Simulation summary

When orthorhombic AgNiPdSn [Amm2] is calculated with PBEsol, the volume per atom is 15 Å^3/atom.

When monoclinic AlSc2N3 [C2/m] (C2/m ordering, 44% unlike pairs) is calculated with PBE, the volume per atom is 11 Å^3/atom.

We ran LDA on monoclinic In2GaAlSe6 [Cm] and found that its volume per atom is 24 Å^3/atom.

When rhombohedral TaSiC2 [R3m] is calculated with optB88-vdW, the volume per atom is 12 Å^3/atom.

We ran PET-OMAD-S (machine-learned potential) on rhombohedral NbAg [R-3m] and found that its volume per atom is 17 Å^3/atom.

When monoclinic SiGe5N8 [Pm] (+1.2% equibiaxial strain in (001)) is calculated with PBEsol, the volume per atom is 12 Å^3/atom.

We ran PET-OMat-S (machine-learned potential) on hexagonal W2AlN [P63/mmc] (-2% equibiaxial strain in (11-20)) and found that its volume per atom is 13 Å^3/atom.

When hexagonal ZnS [P63mc] (+1.6% equibiaxial strain in (0001)) is calculated with PET-MAD-S 1.6 (machine-learned potential), the volume per atom is 20 Å^3/atom. As measured, unstrained ZnS (8-layer polytype, P63mc) has a volume of 19.71 Å³/atom (diffraction).

We ran PBEsol on rhombohedral CrNbCN [R3m] and found that its volume per atom is 10 Å^3/atom.

When monoclinic TaNO [C2/m] (+2% equibiaxial strain in (001)) is calculated with PET-OMAD-S (machine-learned potential), the volume per atom is 14 Å^3/atom. When unstrained TaNO (C2/m) is measured, the volume is 13.51 Å³/atom (diffraction).

When monoclinic RbTlBi2O4 [C2] is calculated with PBE, the volume per atom is 24 Å^3/atom.

We ran CHGNet 0.3.0 (machine-learned potential) on hexagonal SiSn [P63mc] and found that its volume per atom is 28 Å^3/atom.

When monoclinic YScLa2O6 [P21/c] is calculated with MACE-MPA-0 (machine-learned potential), the volume per atom is 15 Å^3/atom.

When TaMo5N6 [C2/m] (+1.2% uniaxial strain along [010]) is calculated with PBEsol, the volume per atom is 10 Å^3/atom.

We ran PBEsol on NbZr2O6 [I4/mmm] (+3.6% biaxial strain in the (110) plane) and found that its volume per atom is 11 Å^3/atom.

We ran PBEsol on monoclinic V3Hf2Ta3C8 [Pm] (+1% equibiaxial strain in (100)) and found that its volume per atom is 11 Å^3/atom.